First-principles data

r2SCAN predicts that Pb₂TiZrO₆ (P4mm) (remark: doubtful) has a lattice constant c of 8.562 Å. r2SCAN predicts that BaCaF₂ (R3̄m) (under uniaxial strain of -0.8% in the [112̄0] direction) has a lattice constant c of 18.94 Å, a density of 3.407 g/cm³, a mean distance to the nearest neighbour of 2.357 Å, a shortest distance from Ca to its first shell of neighbours of 2.248 Å, a longest distance from Ca to its first shell of neighbours of 2.248 Å and a mean transverse strain of 0.257 %. r2SCAN predicts that Sn₂Ge₃C (P3m1) ((101̄0) in-plane biaxial strain of +1.2%) has a lattice constant c of 10.01 Å, a density of 5.666 g/cm³, a mean distance to the nearest neighbour of 2.307 Å, a shortest distance from Ge to its first shell of neighbours of 2.008 Å, a longest distance from Ge to its first shell of neighbours of 2.563 Å and a strain normal to the (10-10) plane of -0.737 %. As measured, unstrained Cu2ZnGeS4 (I-4) has a = 5.343, c = 10.511 Å (295 K, neutron powder Rietveld refinement). As measured, unstrained Cu2ZnGeS4 (orthorhombic, Pmn21) has a density of 4.37 g/cm³ (experimental density). HSE06 gives kesterite-type Cu₂ZnGeS₄ ((110) in-plane biaxial strain of -1.5%) a lattice constant c of 10.40 Å, a density of 4.396 g/cm³, a mean distance to the nearest neighbour of 2.261 Å, a shortest distance from Zn to its first shell of neighbours of 2.324 Å, a longest distance from Zn to its first shell of neighbours of 2.330 Å and a strain normal to the (110) plane of 1.157 %. Measurements on unstrained KNbO3 (distorted perovskite, Amm2) find a density of 4.62 g/cm³. r2SCAN gives rhombohedral KNbO3 (R3m) (+1.6% biaxial strain in the (11-20) plane) a lattice constant c of 7.097 Å, a density of 4.492 g/cm³, a mean distance to the nearest neighbour of 2.060 Å, a shortest distance from K to its first shell of neighbours of 2.767 Å, a longest distance from K to its first shell of neighbours of 2.986 Å and a strain normal to the (11-20) plane of -0.924 %. HSE06 gives CaInVF6 (P312) (-1.5% uniaxial strain along [0001]) (remark: doubtful: two programs disagree under PBEsol) a lattice constant c of 5.753 Å. r2SCAN gives YCoAl₅ (P4/mmm) (under uniaxial strain of +3% in the [100] direction) a lattice constant c of 6.799 Å, a density of 3.851 g/cm³, a mean distance to the nearest neighbour of 2.612 Å, a shortest distance from Al to its first shell of neighbours of 2.442 Å, a longest distance from Al to its first shell of neighbours of 3.024 Å and a mean transverse strain of -0.423 %. HSE06 predicts that AgCuCdSiSe₄ (I4̄) (under uniaxial strain of +2.4% in the [110] direction) has a lattice constant c of 11.25 Å, a density of 5.338 g/cm³, a mean distance to the nearest neighbour of 2.408 Å, a shortest distance from Cu to its first shell of neighbours of 2.445 Å, a longest distance from Cu to its first shell of neighbours of 2.446 Å and a mean transverse strain of -0.821 %. HSE06 gives CuZn2GaTe4 (I-42m) (+0.8% biaxial strain in the (100) plane) a lattice constant c of 12.25 Å, a density of 5.631 g/cm³, a mean distance to the nearest neighbour of 2.629 Å, a shortest distance from Ga to its first shell of neighbours of 2.648 Å, a longest distance from Ga to its first shell of neighbours of 2.648 Å and a strain normal to the (100) plane of -0.862 %. r2SCAN predicts that Ga5Al2As4Sb3 (R3m) (-0.5% biaxial strain in the (10-10) plane) has a lattice constant c of 70.99 Å, a density of 5.011 g/cm³, a mean distance to the nearest neighbour of 2.499 Å, a shortest distance from Al to its first shell of neighbours of 2.452 Å, a longest distance from Al to its first shell of neighbours of 2.662 Å and a strain normal to the (10-10) plane of 0.313 %. As measured, MgTiO3 (LiNbO3-type, R3c) has a = 5.077, c = 13.716 Å (quenched from 21 GPa and 1600 °C, measured at ambient pressure, powder X-ray diffraction). As measured, unstrained MgTiO3 (rhombohedral, R-3) has a density of 3.84 g/cm³. r2SCAN gives LiNbO3-type MgTiO3 (R3c) (-1% biaxial strain in the (10-10) plane) a lattice constant c of 13.60 Å, a density of 3.966 g/cm³, a mean distance to the nearest neighbour of 1.883 Å, a shortest distance from O to its first shell of neighbours of 1.844 Å, a longest distance from O to its first shell of neighbours of 2.149 Å and a strain normal to the (10-10) plane of 0.737 %. r2SCAN gives CaSb2TiO6 (R3) (remark: doubtful: two programs disagree under PBEsol) a lattice constant c of 15.48 Å.